Computed values

Calculations on Si2ON2 (Cmc2_1, no. 36) with RPBE yield a ΔE_f of -1.45 eV/atom. Experimentally, Si2ON2 (Cmc21) has a formation enthalpy of -887.5 kJ/mol (sinoite, 298.15 K).
Calculations on K2Te (Fm-3m, no. 225) with vdW-DF-cx yield a ΔE_f of -1.02 eV/atom.
Calculations on Magnéli phase V5O9 (P-1) with DFT-PBE yield a ΔE_f of -2.35 eV/atom. As measured, it has a formation enthalpy of -3380.4 kJ/mol (298 K).
With vdW-DF2, we obtain for LiCrGe2O6 pyroxene a ΔE_f of -1.98 eV/atom.
Calculations on tetragonal WSi2 with DFT-PBE yield a ΔE_f of -0.34 eV/atom. As measured, it has a formation enthalpy of -94.1 kJ/mol (298 K).
With SCAN, we obtain for CeRhIn5 (P4/mmm) a ΔE_f of -0.59 eV/atom.
Calculations on GdVO4 (I4_1/amd, no. 141) with optB86b-vdW yield a ΔE_f of -3.17 eV/atom.
With r²SCAN+U, we obtain for spinel LiTi2O4 (Fd-3m, no. 227) a ΔE_f of -3.07 eV/atom.
Calculations on ScSI (Pmmn) with DFT-r2SCAN yield a ΔE_f of -1.89 eV/atom.
Calculations on PrRu4P12 (Im-3, no. 204) with DFT (LDA) yield a ΔE_f of -0.77 eV/atom.
Calculations on cubic perovskite CsCaCl3 with DFT-r2SCAN yield a ΔE_f of -2.62 eV/atom.
Calculations on rock salt CaS (Fm-3m, no. 225) with DFT-PBE yield a ΔE_f of -2.17 eV/atom. As measured, CaS (Fm-3m) has a formation enthalpy of -482 kJ/mol (cubic).
With r²SCAN, corrected for spin-orbit coupling, we obtain for β-NbPt3 a ΔE_f of -0.70 eV/atom.
With DFT-PBE, we obtain for Heusler Ni2HfGa a ΔE_f of -0.54 eV/atom.
Calculations on cubic spinel CdCr2O4 with vdW-DF2 yield a ΔE_f of -2.05 eV/atom.
With rVV10, we obtain for antifluorite Li2O a ΔE_f of -2.02 eV/atom. Experimentally, it has a formation enthalpy of -599.1 kJ/mol (anti-CaF2 type).
Calculations on LuSi (Cmcm) with DFT-PBE yield a ΔE_f of -0.79 eV/atom.
With vdW-DF-cx, we obtain for orthorhombic OsB2 (Pmmn) a ΔE_f of -0.21 eV/atom.
With r²SCAN, corrected for spin-orbit coupling, we obtain for NiAs-type PtSn (P63/mmc) a ΔE_f of -0.57 eV/atom. As measured, it has a formation enthalpy of -117 kJ/mol, or -0.607 eV/atom (NiAs type, 298 K).
With DFT-PBE, we obtain for AgBiP2Se6 (R-3, no. 148) a ΔE_f of -0.20 eV/atom.
With revPBE+D3, we obtain for AuIn2 (Fm-3m) a ΔE_f of -0.16 eV/atom. In the lab, AuIn2 (Fm-3m) shows a formation enthalpy of -18 kcal/mol (298.15 K).
Calculations on stannite Cu2ZnSnSe4 with revPBE+D3 yield a ΔE_f of -0.27 eV/atom. In experiments on Cu2ZnSnSe4 (I-4), the formation enthalpy is -392 kJ/mol, or -0.5079 eV/atom (calorimetry of direct synthesis from the elements).
Calculations on C1b MnPtSn with rVV10 yield a ΔE_f of -0.23 eV/atom.
With r²SCANh, we obtain for Dy2O3 (Ia-3, no. 206) a ΔE_f of -3.92 eV/atom. Experiment gives Dy2O3 (Ia-3) a formation enthalpy of -446.8 kcal/mol (298 K).